Calculated properties

NiMoO3 (R-3), -2% biaxial strain in the (0001) plane / DFT-HSE06 / cell volume per atom: 9.9 Å3/atom
MgCuAl (Imma), at 5 GPa / DFT-r2SCAN / wavenumber of the lowest-lying optical phonon at the Brillouin zone centre (negative if imaginary): 113.1 cm⁻¹
CaMnSi2O6 (R-3) / r²SCAN+rVV10 / cell volume per atom: 12.5 Å3/atom [observed: CaMnSi2O6 (C2/c): volume = 11.65 Å³/atom (diffraction)]
AgCuGa2O4 (P-6m2, No. 187), -2.4% biaxial strain parallel to (0001) / DFT-HSE06 / wavenumber of the lowest-lying optical phonon at the Brillouin zone centre (negative if imaginary): 42.66 cm⁻¹